First-principles data

Co2PtNi3 (space group P3m1, no. 156), -3.6% biaxial strain in the (0001) plane / PBEsol / a 2.462 Å / lattice parameter c 12.45 Å / density 12.42 g/cc / mean nearest-neighbour distance 2.444 Å / shortest Pt nearest-neighbour distance 2.462 Å / longest Pt–neighbour distance in the first coordination sphere 2.664 Å
NaGaTe2 (space group P-4m2, no. 115), -0.5% biaxial strain in the (001) plane / HSE06 / a 4.267 Å / lattice parameter c 7.493 Å / density 4.234 g/cc / mean nearest-neighbour distance 2.746 Å / shortest Te nearest-neighbour distance 2.644 Å / longest Te–neighbour distance in the first coordination sphere 2.644 Å
orthorhombic bismuth selenide / r²SCAN / a 12.33 Å / unit-cell parameter b 4.137 Å / lattice parameter c 11.63 Å / density 7.329 g/cc / mean nearest-neighbour distance 2.770 Å / shortest Se nearest-neighbour distance 2.715 Å [experimental value: a = 11.83, b = 4.09, c = 11.62 Å (diffraction, on the paper's own axes); Bi2Se3 (tetradymite, R-3m): density 7.51 g/cm³]
C5FeSe5 (space group C2/c), -1% biaxial strain in the (100) plane / r2SCAN+rVV10 / a 13.65 Å / unit-cell parameter b 7.605 Å / lattice parameter c 11.24 Å / density 3.161 g/cc / mean nearest-neighbour distance 1.692 Å / shortest C nearest-neighbour distance 1.681 Å
MnPd (space group P4/mmm, no. 123), +3% biaxial strain in the (001) plane / PBEsol (remark: not the ground state) / a 2.997 Å / density 9.275 g/cc / mean nearest-neighbour distance 2.660 Å / shortest Pd nearest-neighbour distance 2.660 Å / longest Pd–neighbour distance in the first coordination sphere 2.997 Å / strain perpendicular to the (001) plane -5.405 % [experimental value: unstrained MnPd (P4/mmm): a = 2.877, c = 3.585 Å (diffraction)]
LaF3 (space group P63/mmc), +2% uniaxial strain along [0001] / PBEsol / a 4.107 Å / lattice parameter c 7.427 Å / density 5.996 g/cc / mean nearest-neighbour distance 2.412 Å / shortest F nearest-neighbour distance 2.371 Å / longest F–neighbour distance in the first coordination sphere 2.686 Å [experimental value: unstrained LaF3 (P63/mmc): a = 4.149 Å (290 K, Z=2 subcell); unstrained LaF3 (hexagonal, P-3c1): density 5.94 g/cm³]
sodium iron trifluoride (space group Cmcm, no. 63), +1% uniaxial strain along [010] / PBEsol / a 2.918 Å / unit-cell parameter b 10.56 Å / lattice parameter c 7.436 Å / density 3.936 g/cc / mean nearest-neighbour distance 2.109 Å / shortest Fe nearest-neighbour distance 2.024 Å [experimental value: NaFeF3 (Cmcm): a = 3.138, b = 10.209, c = 7.459 Å (on the paper's own axes)]
WInO4 (space group P-3m1, no. 164) / HSE06 / a 5.895 Å / lattice parameter c 7.570 Å / density 5.287 g/cc / mean nearest-neighbour distance 1.903 Å / shortest W nearest-neighbour distance 1.736 Å / longest W–neighbour distance in the first coordination sphere 1.789 Å
CaMg2Hf9N3 (space group P-3m1, no. 164) / r²SCAN / a 6.349 Å / lattice parameter c 7.794 Å / density 10.60 g/cc / mean nearest-neighbour distance 2.426 Å
Ba2HfBiO6 (space group P-1, no. 2), -0.8% biaxial strain in the (010) plane / r²SCAN / a 5.970 Å / unit-cell parameter b 6.054 Å / lattice parameter c 5.992 Å / density 8.159 g/cc / mean nearest-neighbour distance 2.215 Å / shortest O nearest-neighbour distance 2.063 Å
magnesium orthotitanate (space group Imma, no. 74), -2.4% biaxial strain in the (010) plane / HSE06 / a 5.731 Å / unit-cell parameter b 12.24 Å / lattice parameter c 8.246 Å / density 3.686 g/cc / mean nearest-neighbour distance 1.883 Å / shortest Ti nearest-neighbour distance 1.789 Å [experimental value: unstrained Mg2TiO4 (Fd-3m): density 3.52 g/cm³ (single crystal, synthetic octahedral crystals, specific gravity)]
FePdSe4 (space group C2/m, no. 12), spins parallel / rev-vdW-DF2 / a 11.89 Å / unit-cell parameter b 3.577 Å / lattice parameter c 6.373 Å / density 6.915 g/cc / mean nearest-neighbour distance 2.418 Å
TiSSe (space group I2_12_12_1, no. 24), -1% uniaxial strain along [010] / PBEsol / a 5.470 Å / unit-cell parameter b 5.449 Å / lattice parameter c 10.20 Å / density 3.471 g/cc / mean nearest-neighbour distance 2.303 Å / shortest Ti nearest-neighbour distance 2.262 Å
diindium pentatelluride(II) / rVV10 / a 16.76 Å / unit-cell parameter b 4.421 Å / lattice parameter c 41.30 Å / density 5.740 g/cc / mean nearest-neighbour distance 2.873 Å / cell angle beta (conventional cell) 100.1 ° [experimental value: a = 16.66, b = 4.36, c = 41.34 Å (on the paper's own axes)]
Hg3BeTe4 (space group R3m) / r²SCAN / a 4.487 Å / lattice parameter c 44.41 Å / density 7.213 g/cc / mean nearest-neighbour distance 2.691 Å
SnCd3Se4 (space group I4/mmm), -1% biaxial strain in the (001) plane / r²SCAN / a 5.724 Å / lattice parameter c 11.55 Å / density 6.771 g/cc / mean nearest-neighbour distance 2.847 Å / shortest Cd nearest-neighbour distance 2.821 Å / longest Cd–neighbour distance in the first coordination sphere 2.888 Å
CaIrO3-type magnesium metasilicate, at 4.5 GPa / HSE06 / a 2.665 Å / unit-cell parameter b 9.010 Å / lattice parameter c 6.603 Å / density 4.206 g/cc / mean nearest-neighbour distance 1.831 Å / shortest O nearest-neighbour distance 1.776 Å [experimental value: MgSiO3 (enstatite, Pbca) at ambient pressure: density 3.19 g/cm³ (initial density before shock)]
ReB3 (space group R-3m) / r²SCAN / a 5.176 Å / lattice parameter c 9.414 Å / density 9.974 g/cc / mean nearest-neighbour distance 1.834 Å / shortest B nearest-neighbour distance 1.701 Å / longest B–neighbour distance in the first coordination sphere 1.773 Å
Fe4CoIn2 (space group R-3m), +1.5% uniaxial strain along [0001] / PBEsol / a 4.190 Å / lattice parameter c 18.58 Å / density 9.027 g/cc / mean nearest-neighbour distance 2.457 Å / shortest Co nearest-neighbour distance 2.539 Å / longest Co–neighbour distance in the first coordination sphere 2.610 Å
GeSiC (space group Ima2, no. 46) / r²SCAN / a 2.578 Å / unit-cell parameter b 5.340 Å / lattice parameter c 11.91 Å / density 4.568 g/cc / mean nearest-neighbour distance 1.871 Å
Mo2SSe3 (space group P3m1), +1.5% biaxial strain in the (0001) plane / r2SCAN+D3(BJ) / a 3.317 Å / lattice parameter c 12.75 Å / density 6.302 g/cc / mean nearest-neighbour distance 2.497 Å / shortest Mo nearest-neighbour distance 2.429 Å / longest Mo–neighbour distance in the first coordination sphere 2.538 Å
Hf5Fe (space group C2/m, no. 12) / r²SCAN / a 10.68 Å / unit-cell parameter b 3.222 Å / lattice parameter c 7.382 Å / density 13.20 g/cc / mean nearest-neighbour distance 2.757 Å / cell angle beta (conventional cell) 110.2 °
LaMnSiN (space group P4/nmm, no. 129), spins ferromagnetic / PBEsol / a 3.771 Å / lattice parameter c 8.559 Å / density 6.438 g/cc / mean nearest-neighbour distance 2.093 Å
CaYSe2 (space group R-3m, no. 166), +4.5% biaxial strain in the (0001) plane / r²SCAN / a 4.286 Å / lattice parameter c 19.64 Å / density 4.576 g/cc / mean nearest-neighbour distance 2.957 Å / shortest Se nearest-neighbour distance 2.947 Å / longest Se–neighbour distance in the first coordination sphere 2.987 Å
Mg2ZnHgSSe3 (space group Pm, no. 6), at 4 GPa / HSE06 / a 6.615 Å / unit-cell parameter b 4.061 Å / lattice parameter c 7.072 Å / density 5.101 g/cc / mean nearest-neighbour distance 2.426 Å / shortest S nearest-neighbour distance 2.398 Å
Y2HfO5 (space group Cmcm, no. 63), +1.2% biaxial strain in the (001) plane / r²SCAN / a 4.134 Å / unit-cell parameter b 11.31 Å / lattice parameter c 10.72 Å / density 5.779 g/cc / mean nearest-neighbour distance 2.117 Å / shortest Hf nearest-neighbour distance 2.015 Å
ScAg3As2O8 (space group C2/m, no. 12), +0.8% biaxial strain in the (100) plane / HSE06 / a 9.041 Å / unit-cell parameter b 5.830 Å / lattice parameter c 7.311 Å / density 5.586 g/cc / mean nearest-neighbour distance 1.843 Å / shortest Sc nearest-neighbour distance 2.090 Å
TaW3S4Se4 (space group Imm2), -0.8% biaxial strain in the (010) plane / r2SCAN+D3(BJ) / a 3.247 Å / unit-cell parameter b 25.48 Å / lattice parameter c 5.618 Å / density 8.408 g/cc / mean nearest-neighbour distance 2.451 Å / shortest S nearest-neighbour distance 2.403 Å
tetrafluoroethylene (space group P2_1/c, no. 14), at 6 GPa / HSE06+D3 / a 4.184 Å / unit-cell parameter b 5.544 Å / lattice parameter c 5.882 Å / density 2.765 g/cc / mean nearest-neighbour distance 1.312 Å / shortest C nearest-neighbour distance 1.309 Å
Mn3Co2PtNi2 (space group Fmm2, no. 42), -1.2% biaxial strain in the (001) plane / PBEsol (remark: doubtful) / a 6.965 Å / unit-cell parameter b 7.037 Å / lattice parameter c 7.382 Å / density 10.93 g/cc / mean nearest-neighbour distance 2.454 Å / shortest Pt nearest-neighbour distance 2.476 Å
Na3InCl6 (space group R3, no. 146), at 1 GPa / HSE06 / a 6.833 Å / lattice parameter c 18.19 Å / density 2.686 g/cc / mean nearest-neighbour distance 2.585 Å / shortest In nearest-neighbour distance 2.512 Å / longest In–neighbour distance in the first coordination sphere 2.540 Å
KLaSb (space group Imm2, no. 44), at 6 GPa / r²SCAN / a 4.552 Å / unit-cell parameter b 4.801 Å / lattice parameter c 17.27 Å / density 5.275 g/cc / mean nearest-neighbour distance 3.215 Å / average distance from the Sb site to its 9 nearest neighbors 3.335 Å